Computed values

Crystal & Symmetry & Case & Functional & Remark & Result & experiment \\
\hline
hexagonal Fe2SeTe(11-20) slab & P-6m2, No. 187 & 3.9 Å film & PET-OMat-S (machine-learned potential) & - & surface energy 0.1 J/m2 & - \\
monoclinic SnSi2O6(001) slab & C2/c, No. 15 & 5.1 Å film & PET-OMat-S (machine-learned potential) & - & surface energy 1.5 J/m2 & - \\
CdZn4Te5 & R3m & - & PET-OMAD-S (machine-learned potential) & - & elastic constant C44 18.29 GPa; Poisson's ratio (Hill average) 0.306; longitudinal speed of sound in a polycrystal 3.581 km/s; transverse speed of sound in a polycrystal 1.893 km/s; elastic Debye temperature 204.6 K & - \\
tetragonal Ti4CN(100) slab & I-4m2, No. 119 & 6.2 Å film & DFT (LDA) & - & surface energy 2.3 J/m2 & - \\
tetragonal TlCu2Se2(100) slab & I4/mmm, No. 139 & 7.6 Å film & DFT (PBEsol) & - & density of states within about 0.2 eV of the Fermi level 0.541 states/eV per atom & - \\
tetragonal SnSi5 & I-4m2, No. 119 & Sb at the Sn position (SbSn), 1 in 5 & DFT (r2SCAN) & - & calculated widest gap near the Fermi level 0.541 eV; calculated gap between filled and empty levels 0.000 eV & - \\
rhombohedral Bi2MnTe4 & R-3m, No. 166 & Pb at the Mn position (PbMn), 1 in 4 & PBE+D3(BJ) & - & net spin moment of the cell 15 μB; largest spin moment on one atom 4.165 μB & - \\
HfO2 & P42/nmc & - & DFT (PBEsol) & - & lattice constant a 3.570 Å; lattice constant c 5.141 Å; density 10.67 g/cm³ & HfO2 (phase not stated): density = 10.108 g/cm³ (X-ray diffraction) \\
monoclinic NbAs & Cc, No. 9 & - & DFT (LDA) & - & calculated band gap 0.0 eV & NbAs (I41md): band gap = 0 eV (metallic, no gap) \\
rhombohedral SnSb2Te4 & R-3m, No. 166 & two-dimensional crystal, 2 layers & rVV10 & - & ionization energy 4.9 eV & - \\
monoclinic CdZnMg8O10 & C2/m, No. 12 & - & SCAN & - & calculated band gap 3.2 eV & - \\
cubic Mn2Y2O7 & Fd-3m, No. 227 & - & DFT (PBEsol) & - & lattice constant a 9.856 Å & a = 9.912 Å \\
hexagonal Co3GdB2 & P6/mmm, No. 191 & - & DFT (LDA) & - & density of states within about 0.4 eV of the Fermi level 0.553 states/eV per atom; spin polarisation near the Fermi level 3.41 %; largest spin moment on one atom 6.884 μB & - \\
orthorhombic NbTaTi2O8 & Immm, No. 71 & - & MS2 & doubtful: it includes the strain energy of another functional's geometry & energy of mixing from TiTaO4 and TiNbO4 in the Cmmm structure -4.774 meV/atom & - \\
AlBN2 & P3m1 & (11-20) surface, 7.1 Å film & DFT (r2SCAN) & - & ionization energy 5.1 eV & - \\
orthorhombic GeSiO4 & C2221, No. 20 & - & PBE0 & - & calculated band gap 7.1 eV & - \\